{"compound": "Cs3VO3(O2)", "space_group": "Cm", "method": "DFT-r2SCAN", "compression modulus [GPa]": 25}
{"compound": "oP10-chromium tetraboride", "method": "DFT-r2SCAN", "compression modulus [GPa]": 282, "measured": "bulk modulus = 230 GPa (powder, high-pressure X-ray diffraction)"}
{"compound": "Sm4IrTl", "space_group": "F-43m", "method": "DFT-r2SCAN", "compression modulus [GPa]": 63}
{"compound": "La3Bi5O12", "space_group": "I-43m", "method": "DFT-r2SCAN", "compression modulus [GPa]": 56}
{"compound": "Be2GeSiP4", "space_group": "I-4", "method": "DFT-r2SCAN", "compression modulus [GPa]": 95}
{"compound": "LaBi4CrV5W3O32", "space_group": "P1", "method": "r2SCAN+rVV10", "compression modulus [GPa]": 65}
{"compound": "Rb4Fe16GeAsTe14", "space_group": "Cm", "method": "DFT-r2SCAN", "compression modulus [GPa]": 21}
{"compound": "Hf5TaN6", "space_group": "C2/m", "method": "DFT-r2SCAN", "compression modulus [GPa]": 291}